DFT results

formula, symmetry, case, functional, remark, result, observed
tetragonal perovskite strontium hafnate (100), -, 5.8 Å thin film, SCAN, -, conduction band minimum below the vacuum level 1.51 eV, -
Ga4PAs3 (010), "Cm, No. 8", 4.0 Å thin film, DFT (PBE), -, conduction band minimum below the vacuum level 3.69 eV, -
GaAlP2, "P-4m2, No. 115", "neutral P self-interstitial, simulation box of 32 atoms", DFT (PBE), -, calculated occupied-unoccupied gap 0.000 eV, -
zinc-blende AlAs, F-43m, "(110) surface, 16.2 Å film", RPBE, -, valence band maximum below the vacuum level 5.12 eV, AlAs (F-43m): ionisation energy 6 eV
CoMg3ZnO5, "Imm2, No. 44", -, DFT (PBE), -, enthalpy of formation -2.01 eV atom⁻¹, -
HfRe2, P63/mmc, "neutral Hf-on-Re antisite (site 2 of 2), 36-atom cell", r2SCAN meta-GGA, -, mean radial shift ⟨Δr⟩ of the defect's first neighbours (negative if inward) 0.046 Å; maximum host-atom displacement Δr_max 0.067 Å, -
Bi2Sb2STe2Se3, "Pm, No. 6", -, PBE+D3(BJ), -, mass per unit volume 6.848 g cm⁻³; ⟨dNN⟩ 2.849 Å; a-axis length 7.176 Å; unit-cell edge length b 4.140 Å; length of lattice vector c 9.967 Å; β (conventional cell) 103.8 degrees, -
WMo2S6, "Cm, No. 8", "2D sheet, 1-layer-thick film", r²SCAN+D3(BJ), -, conduction band minimum below the vacuum level 4.36 eV, -
ScAlO3, R3c, "Sn substituting for Al, 1 in 8", mBJ, -, net spin magnetisation per cell 1 μ_B; maximum site-projected spin moment 0.321 μ_B, -
silver, "Fm-3m, No. 225", "neutral H interstitial, simulation box of 27 atoms", DFT (PBE), "doubtful: the k-mesh, or the interpolation on it, may be too coarse", average DOS within approximately ±0.4 eV of the Fermi level 0.255 states/eV per atom, -
zinc-blende indium phosphide (110), "F-43m, No. 216", 4.2 Å thin film, HSE06@PBE, -, conduction band minimum below the vacuum level 3.39 eV, "electron affinity 4.4 eV ((110) face, derived from the photoelectric threshold)"
MnBi2Te4, "R-3m, No. 166", -, DFT-LDA, doubtful: the gap is so narrow that the bands may be crossed or inverted, calculated Eg 0.09 eV, "band gap 0.17 eV (single crystal, 30 K, infrared interband onset)"
Bi2Sb2SeS2Te3, -, 2D sheet, DFT (PBE), -, highest Gamma-point phonon wavenumber of the calculated cell 227.6 cm⁻¹; mixing energy relative to isostructural Bi2Sb2Se3Te3 and Bi2Sb2S3Te3 sheets -1.496 meV per atom, -
InGaAlSb3, "Cm, No. 8", -, DFT (PBEsol), -, a-axis length 14.67 Å; unit-cell edge length b 4.424 Å; length of lattice vector c 6.262 Å, -
gallium telluride, "R3m, No. 160", "2D sheet, 1-layer-thick film", r²SCAN+D3(BJ), doubtful: it includes the strain energy of another functional's geometry, cleavage energy Ecl 0.23 J m⁻², -
WMoO6, "P4mm, No. 99", "Ta atom occupying a W lattice site, sublattice concentration 1/4", DFT (PBE), -, a-axis length 5.358 Å; length of lattice vector c 4.059 Å; average distance from the dopant site to its 5 nearest neighbors 1.948 Å; per-atom volume change ΔV/V0 0.838 %, -
copper chromium disulfide (11-20), "R3m, No. 160", 3.5 Å thin film, DFT (PBE), doubtful: it includes the strain energy of another functional's geometry, surface energy 0.51 J m⁻², -
AlBN2, "Pmc2_1, No. 26", "neutral vacant N site (next to 2 Al and 2 B), simulation box of 64 atoms", DFT-LDA, -, net spin magnetisation per cell 1 μ_B; maximum site-projected spin moment 0.165 μ_B, -
rock-salt SnSe, Fm-3m, "(001) surface, 14.9 Å film", MS2, -, valence band maximum below the vacuum level 3.98 eV, "SnSe (orthorhombic (GeS-type, Pnma)): ionisation energy 4.92 eV ((100) face, XPS secondary cut-off)"
Fe2P2S3Se3, "Cm, No. 8", "2D sheet, 1-layer-thick film", rVV10, -, net spin moment 0.77 Bohr magnetons per atom, -
palladium, -, "(111) thin film, about 11 Å thick, with nickel in place of the outermost palladium", DFT (PBEsol), -, ⟨dNN⟩ 2.572 Å; vertical distance between the top and bottom atoms 8.449 Å; distance from a substituted site to the nearest host atom in the film 2.529 Å, -
CsCl-type nickel monoaluminide (110), -, 14.3 Å thin film, DFT (PBEsol), -, average DOS within approximately ±0.2 eV of the Fermi level 0.511 states/eV per atom, -
MgAl2S2Se2, "R-3m, No. 166", "I atom occupying a Se lattice site, (0001) biaxial strain ε∥ = -2.4% (ordered-cell indexing), 25% I", PBE+D3(BJ), -, a-axis length 3.694 Å; length of lattice vector c 38.23 Å; average distance from the dopant site to its 3 nearest neighbors 2.822 Å; per-atom volume change ΔV/V0 1.129 %, -
Cu4In3GaO8, P-3m1, "neutral In vacancy (site 2 of 2), 48-atom cell, from the pure elements", DFT (PBEsol), -, defect formation energy 6.07 eV, -